Task: estimate the LDA result for Sc₂Se₃ [R3̄m].
Answer: elastic stiffness c13 13.73 GPa, elastic stiffness c33 50.23 GPa, elastic stiffness c44 11.51 GPa and ν (Hill average) 0.251

Q: What does PBE+D3(BJ) give for 1T-PtSe₂ [P3̄m1]?
A: The elastic stiffness c13 is 42.92 GPa, the elastic stiffness c33 is 61.72 GPa, the elastic stiffness c44 is 45.09 GPa and the ν (Hill average) is 0.242.
In experiments on PtSe2 (layered, P-3m1), the C33 is 31.8 GPa (film, low-frequency Raman and coherent phonon spectroscopy).

Q: What does GFN1-xTB (tight binding) give for TiSi₃C₄ [P3m1]?
A: The elastic stiffness c13 is 97.74 GPa, the elastic stiffness c33 is 336.7 GPa and the elastic stiffness c44 is 61.61 GPa.

Task: estimate the r2SCAN result for hexagonal NbB₂.
Answer: elastic stiffness c13 190.7 GPa, elastic stiffness c33 448.8 GPa, elastic stiffness c44 224.6 GPa, ν (Hill average) 0.213, aggregate compressional wave velocity VP 9.178 km/s and polycrystalline transverse sound velocity 5.544 km/s

Q: What does r2SCAN give for trigonal Te [P3₁21]?
A: The elastic stiffness c13 is 17.09 GPa, the elastic stiffness c33 is 61.47 GPa, the elastic stiffness c44 is 24.38 GPa, the ν (Hill average) is 0.217, the aggregate compressional wave velocity VP is 2.329 km/s and the polycrystalline transverse sound velocity is 1.400 km/s.
In experiments on Te (P3121), the C13 is 24.5 GPa (single crystal), the C33 is 72.2 GPa (trigonal, single crystal), the C44 is 32.7 GPa (single crystal), the Poisson's ratio is 0.33 (hexagonal), the longitudinal speed of sound is 2610 m/s (hexagonal, 293 K) and the transverse speed of sound is 1.41 km/s (polycrystal, 98% dense, ultrasonic pulse-echo).

Task: estimate the PBEsol result for Ga₂AlP₃ [I4̄m2].
Answer: elastic stiffness c13 61.08 GPa, elastic stiffness c33 130.3 GPa, elastic stiffness c44 63.02 GPa, ν (Hill average) 0.253, empirical Vickers hardness estimate 7.515 GPa and aggregate compressional wave velocity VP 6.562 km/s

Q: What does PBEsol give for hcp Fe [P6₃/mmc]?
A: The elastic stiffness c13 is 166.6 GPa, the elastic stiffness c33 is 664.9 GPa and the elastic stiffness c44 is 185.6 GPa.

Q: What does PBE give for Li₂TaPO₆ [R3̄]?
A: The elastic stiffness c13 is 137.0 GPa, the elastic stiffness c33 is 313.7 GPa, the elastic stiffness c44 is 149.9 GPa, the ν (Hill average) is 0.222, the aggregate compressional wave velocity VP is 7.725 km/s and the polycrystalline transverse sound velocity is 4.618 km/s.

Task: estimate the PBE result for ordered Nb₀.₅Ta₀.₅B [P4/mmm] (constrained to the NbTaC₂ lattice).
Answer: elastic stiffness c13 123.8 GPa, elastic stiffness c33 785.0 GPa, elastic stiffness c44 144.5 GPa, ν (Hill average) 0.253, aggregate compressional wave velocity VP 7.437 km/s and polycrystalline transverse sound velocity 4.275 km/s

Task: estimate the PBEsol result for CoAl₃ [P4/mmm].
Answer: elastic stiffness c13 65.15 GPa, elastic stiffness c33 164.1 GPa, elastic stiffness c44 11.00 GPa and ν (Hill average) 0.357

Task: estimate the PBE result for Pb₂ZrTiO₆ [P4/mmm] (initial space group P4/mmm).
Answer: elastic stiffness c13 100.3 GPa, elastic stiffness c33 282.8 GPa, elastic stiffness c44 76.79 GPa, ν (Hill average) 0.282, aggregate compressional wave velocity VP 5.881 km/s and polycrystalline transverse sound velocity 3.241 km/s

Task: estimate the PBE result for TaCu [P4/mmm].
Answer: elastic stiffness c13 138.1 GPa, elastic stiffness c33 239.3 GPa, elastic stiffness c44 101.2 GPa, ν (Hill average) 0.357, aggregate compressional wave velocity VP 4.332 km/s and polycrystalline transverse sound velocity 2.041 km/s